Simulation summary

Task: estimate the WC result for thortveitite-type Mg2As2O7 (C2/m) (+2% uniaxial strain along [100], other dimensions held).
Answer: calculated minimum direct energy gap 2.786 eV

Task: estimate the DFT-r2SCAN result for a 2D sheet of GeSe.
Answer: calculated minimum direct energy gap 2.813 eV

Q: What does SCAN give for SiSn (P63mc)?
A: The calculated minimum direct energy gap is 0.294 eV.

Q: What does DFT-HSE06 give for HfO₄Ti (Cmmm, No. 65)?
A: The calculated minimum direct energy gap is 3.872 eV.

Task: estimate the DFT-PBEsol result for O₂Si (P6₂22, No. 180).
Answer: calculated minimum direct energy gap 5.650 eV
As measured, O2Si (P42/mnm) has an optical gap of 8.75 eV (single crystal, 290 K, optical absorption threshold).

Task: estimate the DFT-HSE06 result for Al2YSc3O9 (P3m1).
Answer: calculated minimum direct energy gap 4.695 eV

Q: What does DFT-PBE give for Ga₃InN₄ (Pm, No. 6)?
A: The calculated minimum direct energy gap is 0.824 eV.
As measured, In0.25Ga0.75N (alloy, wurtzite, P63mc) has a band gap of 2.71 eV (film, spectroscopic ellipsometry).

Q: What does DFT-HSE06 give for cubic perovskite O₃SrTi?
A: The calculated minimum direct energy gap is 3.637 eV.
When it is measured, the smallest direct gap is 3.85 eV (spectroscopic ellipsometry at room temperature).

Q: What does DFT-PBEsol give for Hf₂O₆Ti (I4/mmm, No. 139) (at 16 GPa)?
A: The calculated minimum direct energy gap is 1.566 eV.

Task: estimate the GW (G₀W₀@PBE) result for TeZn.
Answer: calculated minimum direct energy gap 1.953 eV
In experiments on it, the band gap is 2.3 eV (300 K).

Q: What does DFT-r2SCAN give for AlPS₄ (I-4, No. 82)?
A: The calculated minimum direct energy gap is 3.041 eV.

Q: What does GW (G₀W₀@PBE) give for Ge₂Si₃Sn (P3m1, No. 156) (-0.5% biaxial strain in the (0001) plane)?
A: The calculated minimum direct energy gap is 0.692 eV.

Q: What does DFT-HSE06 give for Mo₃O₁₂W (Pm, No. 6)?
A: The calculated minimum direct energy gap is 3.585 eV.

Q: What does r2SCAN+D3(BJ) give for rock-salt OZn (Fm-3m, No. 225)?
A: The calculated minimum direct energy gap is 3.125 eV.
As measured, OZn (wurtzite, P63mc) has a band gap of 3.2 eV.

Q: What does HSE06@PBE give for a 2D sheet of GaS (+1.5% biaxial strain in its plane)?
A: The calculated minimum direct energy gap is 3.222 eV.

Q: What does PBEsol0 give for GeIn₂O₇Si (Cm, No. 8)?
A: The calculated minimum direct energy gap is 4.622 eV.

Q: What does HSE06@PBE give for In₆O₁₂W (R-3, No. 148) (-1.5% biaxial strain in the (0001) plane)?
A: The calculated minimum direct energy gap is 3.795 eV.

Q: What does PW91 give for anatase HfO₂ (-3% biaxial strain in the (001) plane)?
A: The calculated minimum direct energy gap is 5.081 eV.
Experimentally, unstrained HfO2 (phase not stated) has a smallest direct gap of 5.9 eV.

Q: What does DFT-r2SCAN give for a 2D sheet of Hf₃S₈Ti (+2% biaxial strain in its plane)?
A: The calculated minimum direct energy gap is 1.086 eV.

Task: estimate the DFT-PBE result for GeN₈Si₅ (R-3m, No. 166) (+2.4% biaxial strain in the (0001) plane, other dimensions held).
Answer: calculated minimum direct energy gap 2.066 eV

Task: estimate the HSE06@PBE result for O₆SnSr₂Zr (I4/m, No. 87) (+1.5% biaxial strain in the (001) plane, other dimensions held).
Answer: calculated minimum direct energy gap 5.774 eV

Task: estimate the HSE06@PBE result for In3GaO6 (R3) (+1.5% biaxial strain in the (0001) plane, other dimensions held).
Answer: calculated minimum direct energy gap 2.811 eV

Task: estimate the HSE06@PBE result for CsF₆KSi (F-43m, No. 216) (-0.75% uniaxial strain along [110]).
Answer: calculated minimum direct energy gap 9.441 eV

Task: estimate the DFT-PBEsol result for Na5MnO5 (C2/c) (spins alternating (001) planes).
Answer: calculated minimum direct energy gap 1.104 eV